Simulation summary

- ScInN2 (space group Pm), -3% uniaxial strain along [100]: DFT-PBE computed band gap 1.39 eV
- tetragonal perovskite SrNbO3 (space group No. 140): DFT-PBE computed band gap 0.00 eV
- NbWSe4 (space group No. 187), (0001) in-plane biaxial strain of -1.2%: DFT-PBEsol computed band gap 0.00 eV
- Ba2LaSbO6 (space group No. 148): HSE06@PBE computed band gap 5.97 eV
- Zn4TeSSe2 (space group P3m1), +2% biaxial strain in the (0001) plane: DFT-r2SCAN computed band gap 0.93 eV
- MgZnO2 (space group No. 31): PBE+D3(BJ) computed band gap 1.72 eV; vs experiment: Mg0.5Zn0.5O (alloy): band gap = 4.5 eV (film)
- Ge5SSe2Te2 (space group No. 1): DFT-r2SCAN computed band gap 0.32 eV
- ScGa2AlO6 (space group Cm), +3% biaxial strain in the (001) plane: DFT (LDA) computed band gap 3.02 eV
- In2Ag4Cl5Br (space group No. 156), +2% equibiaxial strain in (10-10), other strain components zero: DFT-PBE computed band gap 1.38 eV
- Al3NPSb (space group No. 156), -1.5% axial strain in the [11-20] direction: TPSS computed band gap 0.00 eV
- InGaP2 (space group P3m1): HSE06@PBE computed band gap 1.45 eV; vs experiment: InGaP2 (alloy, F-43m): band gap = 1.9 eV (295 K)
- KLiVF6 (space group No. 216): DFT-PBE computed band gap 0.00 eV
- PbCdTe2 (space group P-6m2): revTPSS computed band gap 0.00 eV
- InVO4 (space group I41/a), on the lattice of YVO4: B3LYP computed band gap 3.27 eV
- Na3As-type trisodium phosphide: PBE0 computed band gap 1.79 eV
- La2Au2GeIn (space group No. 156): WC computed band gap 0.00 eV
- NbWS4 (space group Cm), +1% biaxial strain in the (100) plane: DFT (LDA) computed band gap 0.00 eV
- vacancy-ordered double perovskite cesium hexachloroplatinate(IV), +1% axial strain in the [111] direction: DFT-PBEsol computed band gap 1.97 eV; vs experiment: unstrained Cs2PtCl6 (Fm-3m): optical gap = 2.16 eV (powder)
- rutile tin(IV) oxide (space group No. 136): DFT-HSE06 computed band gap 2.35 eV; vs experiment: band gap = 3.8 eV (rutile, powder, UV-vis-NIR diffuse reflectance)
- Ba3Zr2S7 (space group No. 139), -2.4% equibiaxial strain in (001), other strain components zero: HSEsol computed band gap 1.15 eV; vs experiment: unstrained Ba3Zr2S7 (P42/mnm): band gap = 1.28 eV (single crystal, 295 K, photoluminescence peak)
- W2N (space group I41/amd), on the lattice of Ti2N: SCAN computed band gap 0.00 eV
- SnSi3 (space group Pmn21): PBE0@PBE computed band gap 1.37 eV
- Sc2AlSb3 (space group P-6m2): DFT-PBE computed band gap 0.00 eV
- cubic strontium tin oxide (space group No. 221): GW (G0W0@PBE) computed band gap 2.38 eV; vs experiment: SrSnO3 (perovskite, Pnma): optical gap = 4.06 eV